Computed values

## ZrMoGe2Si2 (space group No. 12)
AM05 results
remark: doubtful: it includes the strain energy of another functional's geometry
formation energy: -0.42 eV per atom

## TaIr2Ga (space group No. 139)
MACE-MPA-0 (machine-learned potential) results
elastic constant C44: 89.14 GPa
Poisson's ratio (Hill average): 0.339
longitudinal speed of sound in a polycrystal: 4.888 km/s
transverse speed of sound in a polycrystal: 2.411 km/s
elastic Debye temperature: 325.5 K

## CuRh2Zn (space group No. 119)
PBEsol results
bulk modulus: 208 GPa

## GaAl3N3As (space group No. 8), pressure: 6 GPa
PBEsol results
volume: 12.8 Å³ per atom

## ordered C2Ge1.5Si1.5 (space group No. 44)
r2SCAN results
density: 4.119 g/cm³
mean distance to the nearest neighbour: 1.985 Å
lattice constant a: 2.964 Å
lattice constant b: 3.093 Å
lattice constant c: 30.80 Å
mean distance from the C site to its 4 nearest neighbours: 1.864 Å

## Tl3H2Br (space group Immm), at 1.5 GPa
r2SCAN results
calculated band gap: 0.00 eV

## TlGa4AlSb6 (space group P3m1)
PET-OMAD-S (machine-learned potential) results
lowest optical phonon at the zone centre (negative if imaginary): 20.91 cm⁻¹

## Ag2Au3Zn (space group No. 123), using the Ag2Pd3Zn cell parameters
r2SCAN results
lowest optical phonon at the zone centre (negative if imaginary): 64.22 cm⁻¹

## Cd6S4SeTe (space group No. 156)
PET-OMat-S (machine-learned potential) results
remark: without LO-TO splitting
highest zone-center phonon: 275 cm⁻¹

## LaNi2B2 (space group No. 15)
r2SCAN results
density: 7.035 g/cm³
mean distance to the nearest neighbour: 2.087 Å
lattice constant a: 8.644 Å
lattice constant b: 5.636 Å
lattice constant c: 6.746 Å
β of the conventional cell: 127.0 °

## CdZnSi2SbP3 (space group No. 1), pressure: 8 GPa
r2SCAN results
lowest optical phonon at the zone centre (negative if imaginary): 60.29 cm⁻¹

## Pd3Sn (space group No. 166)
PET-OMat-S (machine-learned potential) results
volume: 16.5 Å³ per atom
experiment: Pd3Sn (Pm-3m): volume 15.71 Å³/atom (diffraction)

## Ca2La4Pb2ON (space group No. 139), using the Ca2La4Sn2ON cell parameters
r2SCAN results
mean distance to the nearest neighbour: 2.687 Å
mean distance from the Pb site to its 12 nearest neighbours: 3.550 Å

## ScAl3N4 (space group P3m1), +1% biaxial strain in the (0001) plane
LDA results
volume: 11.2 Å³ per atom

## HfW2S6 (space group No. 162)
vdW-DF-C09 results
lowest optical phonon at the zone centre (negative if imaginary): -76.11 cm⁻¹

## SnCd4Se5 (space group No. 82)
HSEsol results
calculated smallest direct gap: 2.027 eV

## BiSe2S3F (space group No. 1)
PET-MAD-S 1.6+D3(BJ) (machine-learned potential) results
formation energy: -0.49 eV per atom

## CoPtAl2 (space group No. 4)
r2SCAN results
volume: 13.5 Å³ per atom

## YCuOSe (space group P4/nmm)
N12 results
elastic constant C13: 55.48 GPa
elastic constant C33: 104.5 GPa
elastic constant C44: 34.47 GPa
Poisson's ratio (Hill average): 0.284
longitudinal speed of sound in a polycrystal: 4.714 km/s
transverse speed of sound in a polycrystal: 2.587 km/s

## SrSi4O9 (space group No. 188)
PBEsol results
electron effective mass: 0.49 electron masses

## CuAlTe2 (space group I-42d), -2.4% biaxial strain in the (001) plane
HSE06 results
lattice constant a: 5.924 Å
lattice constant c: 12.33 Å
density: 5.308 g/cm³
mean distance to the nearest neighbour: 2.591 Å
shortest distance from Al to its first shell of neighbours: 2.619 Å
longest distance from Al to its first shell of neighbours: 2.619 Å
experiment: unstrained CuAlTe2 (I-42d): a = 5.967, c = 11.8 Å; unstrained CuAlTe2 (chalcopyrite, I-42d): density 5.5 g/cm³

## TiV2Cu (space group No. 216)
r2SCAN results
density: 6.532 g/cm³
mean distance to the nearest neighbour: 2.602 Å
lattice constant a: 6.008 Å
mean distance from the Cu site to its 8 nearest neighbours: 2.602 Å

## Be3Mg3S5Te (space group No. 156)
MACE-MPA-0 (machine-learned potential) results
elastic constant C44: 17.70 GPa
Poisson's ratio (Hill average): 0.327
longitudinal speed of sound in a polycrystal: 6.033 km/s
transverse speed of sound in a polycrystal: 3.062 km/s
elastic Debye temperature: 375.4 K

## ZnGa4P4S (space group No. 160), using the CdGa4P4S cell parameters
DD-PBE0 results
calculated band gap: 1.99 eV